First-principles data

Q: What does PET-OMAD-S (machine-learned potential) give for Ta6CN2 (P312)?
A: The K_0 is 264 GPa.

Q: What does MACE-MPA-0 (machine-learned potential) give for Si5Ge3Sn2 (R3m) (+0.75% biaxial strain in the (0001) plane)?
A: The strain energy is 1.104 meV per atom and the ⟨σ_∥⟩ (tension positive) is 0.979 GPa.

Q: What does PBEsol give for RbBr (Pm-3m) (+6.75% shear strain between [001] and [110]) (remark: without LO-TO splitting)?
A: The highest-frequency Γ mode without LO–TO splitting is 94 1/cm.
Measurements on RbBr (Fm-3m) find a highest zone-centre phonon of 88 cm⁻¹ (film, far-infrared transmission).

Task: estimate the PBE result for YbCrMnBi2 (P3m1).
Answer: average volume per atom 26.7 Å³/atom

Q: What does LDA give for Zr3Si5C8 (P-4)?
A: The average volume per atom is 12.1 Å³/atom.

Q: What does r²SCAN give for Na3NbO8 (I-42m)?
A: The ρ is 3.286 g cm⁻³, the average nearest-neighbor distance ⟨d_NN⟩ is 1.749 Å, the unit-cell edge length a is 6.165 Å, the unit-cell parameter c is 7.707 Å and the average distance from the Na site to the atoms in its nearest-neighbour shell is 2.684 Å.

Task: estimate the PET-OMAD-S (machine-learned potential) result for Cd6S3Se2Te (P31m).
Answer: K_0 53 GPa

Q: What does PBE give for PbRuO3 (Pm-3m)?
A: The elastic stiffness coefficient c44 is 59.28 GPa, the max. atomic spin moment m_s is 0.993 Bohr magnetons, the polycrystalline Poisson's ratio ν (Hill average) is 0.333, the polycrystalline longitudinal elastic wave velocity v_l is 5.111 km s⁻¹, the polycrystalline shear wave velocity is 2.557 km s⁻¹ and the Debye temperature Θ_D from the average sound velocity is 366.0 K.